First-principles data

monoclinic MgCd₅Te₆ (010) surface (space group Cm, #8), 6.9 Å thick film by r2SCAN+D3(BJ)-ATM => electron affinity 3.53 eV
hexagonal Zr₁₀In₃Bi₃ (space group P6̄2m, #189), point defect Nᵢ×, 32-atom supercell by HSE06 => density of states within about 0.4 eV of the Fermi level 0.501 states/eV per atom
B2 RhAl (space group Pm-3m), Co substituting for Rh, 1 in 16 by AM05 => density of states within about 0.4 eV of the Fermi level 0.344 states/eV per atom
hexagonal Y₂SnC (112̄0) surface (space group P6₃/mmc, #194), 9.0 Å thick film by LDA => work function 3.23 eV
trigonal Pt₂Si (space group P31m, #157), point defect Sn_Pt (11-fold site), substituted fraction x = 1/18 by rev-vdW-DF2 (remark: doubtful: it includes the strain energy of another functional's geometry) => substitution energy 1.99 eV
cubic Hf₆PtSn (space group Pm3̄, #200) by r2SCAN => lattice constant a 5.471 Å
hexagonal Nb₄InSiC₂ (space group P6̄m2, #187), point defect Nbᵢ×, 32-atom supercell by HSE06 => density of states within about 0.4 eV of the Fermi level 0.329 states/eV per atom
In5AlPSb5 (space group P1), neutral Al-on-In antisite (site 1 of 5), 36-atom cell by PBEsol => mean outward shift of the defect site's first shell of neighbours -0.131 Å, largest shift of a host atom 0.137 Å
HfCo2 (space group Fd-3m) by WC => density of states within about 0.4 eV of the Fermi level 1.312 states/eV per atom
orthorhombic HfZr₃N₂ (space group Amm2, #38), point defect S_N (next to 1 Hf and 5 Zr), substituted fraction x = 1/8 by HSE03 => density of states within about 0.4 eV of the Fermi level 0.366 states/eV per atom
orthorhombic Hg₃Zn₂Te₅ (100) surface (space group Imm2, #44), 8.9 Å thick film by HSE12 => ionization energy 5.64 eV
orthorhombic SrTa₂O₆ (space group Pnma, #62), point defect Ru_Ta, substituted fraction x = 1/8 by DSH => calculated widest gap near the Fermi level 4.280 eV, calculated gap between filled and empty levels 4.280 eV, net spin moment of the cell 3 μB, largest spin moment on one atom 1.931 μB; vs experiment: undoped SrTa2O6 (Pnma): band gap = 4.4 eV (powder, diffuse-reflection absorption spectroscopy)
cubic ScPtPdIn (110) surface (space group F4̄3m, #216), 9.2 Å thick film by r2SCAN => work function 4.09 eV
monoclinic YScTl₂Te₄ (space group P2/m, #10), point defect Va_Y×, 32-atom supercell by PBEsol => calculated gap between filled and empty levels 0.000 eV
tetragonal Sr₂Rh₃AgSb₄ (space group P4̄m2, #115) by PBEsol => density of states within about 0.4 eV of the Fermi level 0.561 states/eV per atom
tetragonal CsAgCl₂, point defect Va_Cs×, 32-atom supercell, elemental reference states by SevenNet-l3i5 (machine-learned potential) => defect formation energy 3.40 eV